Computed values

Mg2BN2Cl (C2/c) by B3LYP -> volume 15.2 A^3/atom [measured: Mg2BN2Cl (Pbca): volume = 14.26 Å³/atom (diffraction)]
LaGeN2F (Cmcm), -2.4% uniaxial strain along [100], other dimensions held by PBEsol+D3 -> calculated lowest direct band-gap energy E_dir 1.248 eV
CuAuSn (P4/nmm) by HSE06 (remark: doubtful: it includes the strain energy of another functional's geometry) -> formation energy per atom 0.03 eV/atom
HfZrGe2O8 (I-4m2), -3% biaxial strain in the (100) plane by PET-OMat-S (machine-learned potential) -> strain energy 32.78 meV atom⁻¹, mean in-plane normal stress in the tension-positive convention -15.47 GPa
HfSeH2 (R3m), under biaxial strain of -2.25% in the (0001) plane, other dimensions fixed by BLYP -> calculated lowest direct band-gap energy E_dir 1.005 eV
BaSrCa2O4 (Cmmm) by MACE-MPA-0 (machine-learned potential) -> θD^el 450.4 K
YCoAl5 (P4/mmm) by PBEsol+DMFT -> maximum dynamically screened moment of a d shell in the paramagnetic state 0.042 μ_B, largest instantaneous d-electron local moment 1.318 μ_B, m*/m_band 1.086
PbSi7C2Ge6 (Imm2) by PBEsol -> DOS within ~0.4 eV of EF 0.243 states/eV per atom, G_VRH 32.53 GPa, E_Hill 84.80 GPa, polycrystalline Poisson's ratio ν (Hill average) 0.303, isotropic aggregate VP 4.880 km/s, polycrystalline shear wave velocity 2.593 km/s
GaAl2Sb3 (I-4m2) by sX-LDA -> calculated bandgap 1.21 eV
NaAgCdSiTe4 (I-4), cell parameters taken from NaAgZnSiTe4 by HSE06 -> calculated lowest direct band-gap energy E_dir 2.161 eV
SrPb4 (I4/mmm) by HSE06 -> DOS within ~0.2 eV of EF 0.282 states/eV per atom
chalcopyrite zinc silicon arsenide, at 3 GPa by LDA -> calculated lowest direct band-gap energy E_dir 0.959 eV [measured: ZnSiAs2 (chalcopyrite, I-42d) at ambient pressure: smallest direct gap = 2.12 eV (300 K, A transition, pseudodirect material)]
K2Lu4TaNbO12 (Cm) by r2SCAN -> static dielectric constant ε0 16.3
NbCuRhAl (P4mm) by HISS+SOC -> calculated bandgap 0.00 eV
InSnSb (P6_3mc), +1.2% strain applied along the [0001] axis by r2SCAN+D3(BJ) -> DOS within ~0.2 eV of EF 0.394 states/eV per atom, strain energy 0.570 meV atom⁻¹, uniaxial normal stress (compression negative) 0.507 GPa
CdSiF6 (R-3) by PBEsol -> lowest zone-center optical phonon frequency (negative if imaginary) 106.6 cm^-1, average electronic part of the relative permittivity 2.205, orientationally averaged refractive index in the long-wavelength limit 1.485, extraordinary minus ordinary refractive index 0.008